DFT results

Crystal	Symmetry	System	Functional	Remark	Result	measured
interface between ErZn12 and Ge(110)	-	-	r²SCAN with HSE06 band edges	this method failed its lab check; 4f levels left out	ΦBn 0.49 eV; ΦBp 0.16 eV	-
ZrSSe on MoSeS	-	-	HSE06 with r²SCAN's spin-orbit shift	-	calculated energy gap of MoSeS 1.938 eV; calculated energy gap of ZrSSe 1.376 eV	-
Si0.5Ge0.5 on (110) Si with B substitution for either Ge or Si at the interface	-	1.19×10¹⁴ per cm²	r2SCAN meta-GGA	the alloy is an ordered stand-in	dopant energy on the Ge lattice site in the second Si0.5Ge0.5 atomic layer from the interface, relative to the primary interface site 0.01 eV; ΔE (substituting for Ge in bulk Si0.5Ge0.5, relative to the main interface site) -0.08 eV; ΔE (substituting for Si in bulk Si0.5Ge0.5, relative to the main interface site) -0.06 eV	-
Rh(111) on TiO2-ended BaTiO3(001) (cubic perovskite structure)	-	-	r²SCAN+rVV10	-	interfacial spacing d 2.04 Å	-
largely disordered AuBa on amorphous HfO2	-	-	r²SCAN with HSE06 band edges	a learned potential made the glass; doubtful	ΦBp 4.608 eV	-
lanthanum aluminium oxide (LaAlO3)	R-3c, No. 167	-	r2SCAN meta-GGA	a coarse k-mesh leaves it low	high-frequency permittivity ε∞ 4.4	electronic permittivity = 4.51 (perovskite, single crystal, FTIR reflectivity with factorized TO-LO fit)
PdBi2–1L MoSi2N4 interface	-	-	r²SCAN+rVV10	-	unrelaxed work of separation W_sep 0.308 J/m^2; height of the monolayer above the substrate surface 3.618 Å; WF of the contact 3.850 eV; vacuum-level shift ΔE_vac upon sheet adsorption -0.205 eV	-
Nb3B2(100) on AuSn4(001)	-	-	r²SCAN+rVV10	-	interface separation energy 2.83 J/m^2; d_min (film–substrate) 2.51 Å; contact potential difference V_CPD -0.40 eV	-
R-3c CaCO3(10-14) on I41/a CaWO4(001)	-	-	r²SCAN+rVV10	-	interface separation energy 0.77 J/m^2; d_min (film–substrate) 2.29 Å; interfacial dipole shift -0.36 eV	-
Na2O(111) (antifluorite type) covered by Cr(110)	-	-	r²SCAN+rVV10 with HSE06 band edges	-	ΦBn 2.42 eV	-
P4/nmm LaSF(001) on C2/c Ba2ZnO3(001)	-	-	r²SCAN+rVV10	-	interface separation energy 0.88 J/m^2; d_min (film–substrate) 2.19 Å; interfacial dipole shift 2.47 eV	-
As_Si at the TiSi(101)/Si(001) interface	-	0.84×10¹⁴ per cm²	r2SCAN meta-GGA	a nearly equal site gives another shift; an idealized interface; this method failed its lab check	segregation energy from bulk Si -0.77 eV; bulk-to-interface segregation energy ΔE_seg (TiSi bulk reference) -0.41 eV; change in electron barrier height upon doping -0.16 eV	-
Cu2ZnSiS4(010)/rhombohedral InSe(0001) heterojunction	-	-	r²SCAN+rVV10 with HSE06 band edges	-	valence-band offset (Cu2ZnSiS4 minus InSe) -0.11 eV; conduction-band offset (Cu2ZnSiS4 minus InSe) 1.47 eV	-
V-ended V3Si(001) (A15 type) covered by Fe(110)	-	-	r²SCAN+rVV10	-	interfacial spacing d 1.17 Å	-
Bi in place of N at the interface of In0.25Ga0.75N on GaN(0001)	-	2.85×10¹⁴ per cm²	r2SCAN meta-GGA	-	bulk-to-interface segregation energy ΔE_seg (GaN bulk reference) -0.70 eV; bulk-to-interface segregation energy ΔE_seg (In0.25Ga0.75N bulk reference) -0.09 eV; dopant energy in bulk In0.25Ga0.75N relative to bulk GaN -0.61 eV	-
BaSnxTi1−xO3 (x = 0.25)/KTaxSb1−xO3 (x = 0.5) heterojunction, coherently strained to (001)-oriented BaSn0.25Ti0.75O3	-	-	a dielectric-dependent hybrid + spin-orbit coupling	-	valence-band offset (BaSn0.25Ti0.75O3 minus KTa0.5Sb0.5O3) 0.220 eV; calculated energy gap of BaSn0.25Ti0.75O3 3.471 eV; calculated energy gap of KTa0.5Sb0.5O3 4.678 eV	-
interface between AuGa2 and 6H-SiC(0001)	-	-	r2SCAN meta-GGA	-	specific interfacial energy 1.59 J/m^2	-
cubic HfO2(110)/ZnSnF6(01-12) heterojunction	-	-	r²SCAN+rVV10 with HSE06 band edges	-	valence-band offset (HfO2 minus ZnSnF6) 3.28 eV; conduction-band offset (HfO2 minus ZnSnF6) 2.38 eV	-
ZnTe/Hg0.25Zn0.75S0.0625Se0.0625Te0.875 on ZnTe(001)	-	-	HSE06 + spin-orbit coupling	-	conduction-band offset (Hg0.25Zn0.75S0.0625Se0.0625Te0.875 minus ZnTe) -0.673 eV; valence-band offset (ZnTe minus Hg0.25Zn0.75S0.0625Se0.0625Te0.875) -0.116 eV; calculated energy gap of ZnTe 1.989 eV; calculated energy gap of Hg0.25Zn0.75S0.0625Se0.0625Te0.875 1.200 eV	-
interface between NiSb and a-ZrO2	-	-	r2SCAN meta-GGA	a learned potential made the glass	work function Φ of the detached electrode 4.526 eV; unrelaxed work of separation 0.197 J/m^2	-
TaB2(10-11) contact to Ba3In2O6(001)	-	-	r²SCAN+rVV10 with HSE06 band edges	this method failed a lab check: a barrier's change between two metals on one substrate	ΦBn -0.40 eV; ΦBp 2.51 eV	-
interface between CoPt and a-Al2O3	-	-	r2SCAN meta-GGA	a learned potential made the glass	work function Φ of the detached electrode 4.787 eV; unrelaxed work of separation 1.438 J/m^2	-
interface between Be and β-Ga2O3(100)	-	-	r²SCAN with HSE06 band edges	this method failed its lab check	ΦBn -0.21 eV; ΦBp 4.40 eV	-
LaScO3(001) (orthorhombic perovskite type) covered by Cr(110)	-	-	r²SCAN+rVV10	this method failed a lab check: a work of adhesion's change between two substrates	work of interfacial separation per unit area 2.06 J/m^2; metal–substrate work of adhesion Wa (not exceeding 2σ_metal) 2.06 J/m^2; Young–Dupré contact angle 110 deg	-
a-GaLaO3 deposited on GaN	-	-	r²SCAN with hybrid band edges	a learned potential made the glass	ΔEv (barrier for holes) 0.878 eV	-
interface between Ru2Si and c-BN(001)	-	-	r2SCAN meta-GGA	-	specific interfacial energy 4.38 J/m^2	-
N_Si at the rough SiO2/Si(001) interface	-	0.84×10¹⁴ per cm²	r2SCAN meta-GGA	another sort of site lies lower; the reference site may not be converged; an idealized interface; this method failed its lab check	segregation energy from bulk Si -1.61 eV	-
Zr2Se(010) on Cr3Si(111)	-	-	r²SCAN+rVV10	-	interface separation energy 3.80 J/m^2; d_min (film–substrate) 2.42 Å; contact potential difference V_CPD -0.44 eV	-
InxGa1−xN (x = 0.0625)/AlxGa1−xN (x = 0.5) heterojunction, coherently strained to (0001)-oriented GaN	-	-	HSE06 + spin-orbit coupling	-	conduction-band offset (Al0.5Ga0.5N minus In0.0625Ga0.9375N) 0.749 eV; calculated energy gap of In0.0625Ga0.9375N 2.962 eV; calculated energy gap of Al0.5Ga0.5N 4.121 eV	-
Cl as an interstitial at the interface of CoSi2(001) on Si0.5Ge0.5(001)	-	1.62×10¹⁴ per cm²	r2SCAN meta-GGA	a lone dopant may differ; an idealized interface; this method failed its lab check	change in electron barrier height upon doping -0.05 eV	-
Tc(10-10) on BP(110)	-	-	r²SCAN+rVV10	-	d_min (film–substrate) 2.31 Å; interfacial dipole shift -0.85 eV	-
GaP(110)/NbRuSb(110) heterojunction	-	-	r²SCAN+rVV10 with HSE06 band edges	-	valence-band offset (GaP minus NbRuSb) -0.12 eV; conduction-band offset (GaP minus NbRuSb) 1.10 eV	-